Calculated properties

Q: What does hybrid DFT (HSE06) give for a neutral Si-site vacancy (VSi) in CaAlSiN3 (CASN) [P21, #4] (36-site supercell)?
A: The avg. 1NN radial relaxation around the defect (+ outward, − inward) is 0.252 angstrom and the maximum change in position of a host atom is 0.397 angstrom.

Q: What does MACE-MPA-0 (machine-learned potential) give for a substitutional Sn impurity at the Hg site (SnHg) in zinc-blende mercury selenide [F-43m, #216] (1/16 substitution)?
A: The energy of substitution is 0.10 eV.

Task: estimate the DD-r2SCANH result for a substitutional Cs impurity at the Rb site (CsRb) in Be2RbF5 [C2, #5] (25% Cs substitution).
Answer: computed maximum bandgap in the neighbourhood of the Fermi energy 13.63 eV and computed energy separation between the highest filled and lowest empty states 13.63 eV

Task: estimate the v2-sregTM result for V3ZrN4 [Pm-3m, #221].
Answer: R(589 nm) 53.28 %, refractive index at 589 nm 1.102, Im(ñ) at 589 nm 2.240, refractive index at 193 nm 1.865 and Im(ñ) at 193 nm 1.734

Task: estimate the DFT (PBEsol) result for a substitutional vanadium impurity at the La site in hexagonal lanthana [P-3m1, #164] (1/18 substitution).
Answer: net spin magnetic moment per cell 2 μ_B

Task: estimate the DFT (r2SCAN) result for AlNiZr [P-62m, #189].
Answer: lattice parameter along the a axis 6.875 angstrom and lattice constant c 3.479 angstrom
As measured, it has a = 6.915 Å (X-ray diffraction).

Task: estimate the DFT (r2SCAN) result for the (100) face of Ga2AgLa2 [P4/mbm, #127] (t_film = 7.1 Å).
Answer: WF 2.88 eV

Task: estimate the SG4 result for the (001) face of AgCa2N [Cmcm, #63] (t_film = 9.8 Å).
Answer: computed energy gap 0.00 eV